First-principles data

Compound & Space group & Case & Method & Remark & Result & expt. \\
\hline
monoclinic ordered Y$_3$Sc$_{0.5}$In$_{0.5}$N$_4$ & C2/m, no. 12 & +2% biaxial strain in the (001) plane & DFT-PBEsol & - & strain-induced change in total energy 12.05 meV per atom; average in-plane stress (σ$_{xx}$ + σ$_{yy}$)/2 (tensile > 0) 6.963 GPa & - \\
trigonal Y$_2$Pd$_6$In & P$\bar{3}$m1, no. 164 & - & SevenNet-0 (machine-learned potential) & - & average volume per atom 19.4 Å³/atom & - \\
trigonal V$_6$AlSn & P$\bar{3}$, no. 147 & - & PET-MAD-S 1.6 (machine-learned potential) & - & G$_{Hill}$ 39.58 GPa; Young's modulus (Voigt–Reuss–Hill average) 109.4 GPa; highest phonon frequency at q = 0 for the cell used in the calculation 386.5 cm^-1; energy relative to the ordered Pm$\bar{3}$ structure -7.603 meV per atom; ν$_{VRH}$ 0.382; longitudinal sound velocity v$_l$ (polycrystalline) 5.661 km s⁻¹ & - \\
tetragonal Sr$_4$CuAuAs$_2$ & P4/mmm, no. 123 & P4/mmm order with 67% unlike pairs & DFT-PBEsol & doubtful & density of states N(E) averaged over approximately E$_F$ ± 0.4 eV 0.310 states/eV per atom & - \\
BPH5Br & Cmc21 & - & HSE12 & - & theoretical lowest direct band-gap energy E$_{dir}$ 6.580 eV; median ħω of optical transitions 10.50 eV & - \\
rhombohedral CoPd$_2$PtTe$_6$ & R$\bar{3}$, no. 148 & at 1 GPa & SOGGA & - & average volume per atom 21.7 Å³/atom & - \\
hexagonal TaCuSi & P6$_3$/mmc, no. 194 & - & DFT-PBEsol & - & bulk modulus B$_0$ 203 GPa & - \\
Zr4CoSi4 & C2/m & - & DFT-HSE06 & - & density of states N(E) averaged over approximately E$_F$ ± 0.2 eV 0.245 states/eV per atom & - \\
tetragonal U$_2$Rh$_2$Sn & P4/mbm, no. 127 & +4.5% biaxial strain in the (001) plane, other dimensions held & DFT-r2SCAN & - & density of states N(E) averaged over approximately E$_F$ ± 0.2 eV 1.158 states/eV per atom; spin polarization near E$_F$ 52.02 %; largest atomic spin magnetic moment 1.993 μB & unstrained U2Rh2Sn (P4/mbm): ordered moment 0.5 μB (single crystal, for U, single-crystal neutron diffraction) \\
trigonal Sn$_3$Zn$_3$Se$_5$Te & P3m1, no. 156 & - & DFT-PBEsol & - & formation enthalpy -0.35 eV/atom & - \\
trigonal InMnGaCl$_6$ & P312, no. 149 & spins alternating (10-10) planes & DFT-PBEsol & - & net spin moment 0.00 Bohr magnetons per atom & - \\
tetragonal HfMnSb & P4/nmm, no. 129 & - & DFT-PBEsol & - & density of states N(E) averaged over approximately E$_F$ ± 0.2 eV 0.630 states/eV per atom & - \\
AlGeSb & P-3m1 & on the lattice of GaGeSb & DFT-r2SCAN & - & average distance from each atom to its closest neighbor 2.574 Å; mean distance between the aluminum site and the 4 closest atoms 2.609 Å & - \\
rhombohedral Na$_2$HgMnCl$_6$ & R3, no. 146 & no spin & PBEsol+U & doubtful: it includes the strain energy of another functional's geometry & ΔE vs. FM start 5109 meV per Mn atom & - \\
4H-tin disulfide & P6$_3$mc, no. 186 & at 4 GPa & HSE06+D3(BJ) & - & absorption edge at α = 10 μm⁻¹ 3.131 eV; R(589 nm) 23.70 %; 589 nm refractive index 2.898; extinction coefficient κ (λ = 589 nm) 0.000; 193 nm refractive index 3.062; extinction coefficient κ (λ = 193 nm) 1.858 & SnS2 (P-3m1) at ambient pressure: refractive index 2.16 (at 589 nm, least principal value) \\
rhombohedral CoTiCl$_6$ & R$\bar{3}$, no. 148 & on the lattice of MnTiCl6 & TASK & - & net spin moment 0.38 Bohr magnetons per atom & - \\
MgSnBi2 & I-42d & - & PET-OMAD-S (machine-learned potential) & without LO-TO splitting & ω$_{max}$(Γ) 232 cm^-1 & - \\
trigonal Ga$_2$AlAs$_2$Sb & P3m1, no. 156 & - & DFT (LDA) & - & average volume per atom 24.1 Å³/atom & - \\
cubic tin ditelluride & Pa$\bar{3}$, no. 205 & +3% biaxial strain in the (111) plane, other dimensions held & DFT-PBEsol & - & strain-induced change in total energy 12.07 meV per atom; average in-plane stress (σ$_{xx}$ + σ$_{yy}$)/2 (tensile > 0) 1.824 GPa & - \\
trigonal W$_3$ZrS$_7$Te & P3m1, no. 156 & at 4 GPa & HSE06+D3(BJ) & doubtful: the average over energy may be far from the value at the Fermi level itself, and can even change the other way & density of states N(E) averaged over approximately E$_F$ ± 0.4 eV 0.109 states/eV per atom & - \\
SnSSe & Cmc21 & - & r2SCAN+D3(BJ) & - & energy relative to the ordered Pmn21 structure 10.01 meV per atom & - \\
monoclinic Pd$_6$MnNiS$_8$ & P2/m, no. 10 & +1% uniaxial strain along [100] & DFT-HSE06 & - & net spin moment 0.30 Bohr magnetons per atom & - \\
orthorhombic ZrTa$_4$ & Fmmm, no. 69 & - & SevenNet-0 (machine-learned potential) & doubtful: it relaxed to a cell whose proportions differ from the given one's by over 8% & formation enthalpy 0.07 eV/atom & - \\
gray arsenic & - & +2% uniaxial strain along [1-100], other dimensions held & r2SCAN+D3(BJ) & - & strain-induced change in total energy 3.819 meV per atom; uniaxial stress (tension positive) 2.888 GPa & - \\